{"formula": "monoclinic GaIn3S2Se2", "sg": "Cm", "case": "pressurized to 3 GPa", "xc": "r²SCAN+D3(BJ)", "volume [Å³ per atom]": 22}
{"formula": "chalcopyrite GaLiSe2", "lab value": "GaLiSe2 (Pna21): volume 22.98 Å³/atom (diffraction)", "xc": "WC", "volume [Å³ per atom]": 23}
{"formula": "ferroelectric LiO3Ta", "lab value": "volume 10.56 Å³/atom (diffraction)", "xc": "GGA-PBEsol", "volume [Å³ per atom]": 11}
{"formula": "chalcopyrite AgAlSe2", "sg": "I-42d", "case": "pressurized to 1.5 GPa", "lab value": "AgAlSe2 (I-42d) at ambient pressure: volume 23.83 Å³/atom (diffraction)", "xc": "MACE-MPA-0 (machine-learned potential)", "volume [Å³ per atom]": 25}